Ga4Te2SeS [P3m1] was studied in MACE-MPA-0+D3(BJ) (machine-learned potential) (remark: without LO-TO splitting), where its top zone-centre optical mode equals 285 cm^-1.
AlNbO4 [P-4m2] (on the lattice of ScNbO4) was studied in PBE (remark: without LO-TO splitting), where its top zone-centre optical mode equals 611 cm^-1.
Within SevenNet-l3i5 (machine-learned potential), KNaCo4Se4 [C2/m] (remark: without LO-TO splitting) is found to have a top zone-centre optical mode of 232 cm^-1.
Within PBEsol, Au2NiSn3 [R-3c] (remark: without LO-TO splitting) is found to have a top zone-centre optical mode of 199 cm^-1.
ordered Cd0.75Zn0.25Se [Pm] (at 4 GPa) was studied in Stillinger-Weber (force field) (remark: without LO-TO splitting), where its top zone-centre optical mode equals 324 cm^-1.
chalcopyrite CuGaSe2 [I-42d] (-1% uniaxial strain along [001]) was studied in PBEsol+D3(BJ) (remark: without LO-TO splitting), where its top zone-centre optical mode equals 258 cm^-1. As measured, unstrained CuGaSe2 (I-42d) has a highest zone-centre phonon of 257 cm⁻¹ (polarised infrared reflectivity).
Within PET-OMat-S (machine-learned potential), PbLi6Sc [R-3m] (remark: without LO-TO splitting) is found to have a top zone-centre optical mode of 344 cm^-1.
Within PET-OMat-S (machine-learned potential), Mo3Ni3Ge2Si [P-6] (remark: without LO-TO splitting) is found to have a top zone-centre optical mode of 378 cm^-1.
Within PET-OMat-S (machine-learned potential), Pb2SSe [Pmm2] (remark: without LO-TO splitting) is found to have a top zone-centre optical mode of 97 cm^-1.
AlCu [P-6m2] (+2.4% biaxial strain in the (0001) plane, other dimensions held) was studied in LDA (remark: without LO-TO splitting), where its top zone-centre optical mode equals 299 cm^-1.
Within MACE-MPA-0 (machine-learned potential), Ba2AgAuSb2 [P-6m2] (remark: without LO-TO splitting) is found to have a top zone-centre optical mode of 135 cm^-1.
Within PBE+D3(BJ), TaTe2 [R-3m] (+3% uniaxial strain along [11-20]) (remark: without LO-TO splitting) is found to have a top zone-centre optical mode of 217 cm^-1.
Within MACE-MPA-0 (machine-learned potential), Cu2InGaO4 [P-3m1] (remark: without LO-TO splitting) is found to have a top zone-centre optical mode of 658 cm^-1.
Within PET-OMat-S (machine-learned potential), SnBi [I-4m2] (+2.4% biaxial strain in the (100) plane) (remark: without LO-TO splitting) is found to have a top zone-centre optical mode of 73 cm^-1.
A 2D sheet of ScInSe2Te was studied in PBEsol (remark: without LO-TO splitting), where its top zone-centre optical mode equals 262 cm^-1.
Within PBE, a 2D sheet of ordered In0.5Ga0.5Se (+1.6% uniaxial strain in its plane, at right angles to a shortest lattice vector) (remark: without LO-TO splitting) is found to have a top zone-centre optical mode of 258 cm^-1.
Within optB88-vdW, a 2D sheet of MoSeTe (remark: without LO-TO splitting) is found to have a top zone-centre optical mode of 308 cm^-1.
A 2D sheet of MoS2 (+4% biaxial strain in its plane) was studied in REBO (force field) (remark: without LO-TO splitting), where its top zone-centre optical mode equals 489 cm^-1.
Within MACE-MPA-0 (machine-learned potential), TiNbN2 [Pmm2] (remark: without LO-TO splitting) is found to have a top zone-centre optical mode of 554 cm^-1.
NaGaBr4 [Cmcm] was studied in PET-OMAD-S+D3(BJ) (machine-learned potential) (remark: without LO-TO splitting), where its top zone-centre optical mode equals 280 cm^-1.
Within PBE, ordered Mg0.5Cd0.5S [R3m] (remark: without LO-TO splitting) is found to have a top zone-centre optical mode of 325 cm^-1.
Within PBE, CuAuSn8 [C222] (remark: without LO-TO splitting) is found to have a top zone-centre optical mode of 144 cm^-1.
Within CHGNet 0.3.0 (machine-learned potential), rock-salt NaBr [Fm-3m] (remark: without LO-TO splitting) is found to have a top zone-centre optical mode of 103 cm^-1. Experimentally, NaBr (Fm-3m) has a highest zone-centre phonon of 135 cm⁻¹ (film, far-infrared transmission).
HfZrAu2Al2 [P-62m] was studied in PET-OMat-S (machine-learned potential) (remark: without LO-TO splitting), where its top zone-centre optical mode equals 318 cm^-1.
Within PET-OMAD-S+D3(BJ) (machine-learned potential), Ge3Se2S4 [P-1] (remark: without LO-TO splitting) is found to have a top zone-centre optical mode of 368 cm^-1.
Within LDA, NaCuI2 [P4/mmm] (remark: without LO-TO splitting) is found to have a top zone-centre optical mode of 210 cm^-1.
Within SevenNet-l3i5 (machine-learned potential), tetragonal CsO2 [I4/mmm] (+2% biaxial strain in the (001) plane) (remark: without LO-TO splitting) is found to have a top zone-centre optical mode of 1109 cm^-1. Experiment gives unstrained CsO2 (I4/mmm) a highest zone-centre phonon of 1134 cm⁻¹ (powder, 295 K, Raman).
SrTi2SnO6 [R32] was studied in SevenNet-l3i5 (machine-learned potential) (remark: without LO-TO splitting), where its top zone-centre optical mode equals 767 cm^-1.
IrPtAl2 [P4/mmm] was studied in MACE-MPA-0 (machine-learned potential) (remark: without LO-TO splitting), where its top zone-centre optical mode equals 352 cm^-1.
Within r2SCAN, AlB2-type HfB2 [P6/mmm] (remark: without LO-TO splitting) is found to have a top zone-centre optical mode of 819 cm^-1.
L1₀-ordered AuAg (+1% biaxial strain in the (100) plane) was studied in EAM (force field) (remark: without LO-TO splitting), where its top zone-centre optical mode equals 152 cm^-1.
Pb2YNbO6 [Fm-3m] was studied in MACE-MPA-0 (machine-learned potential) (remark: without LO-TO splitting), where its top zone-centre optical mode equals 805 cm^-1.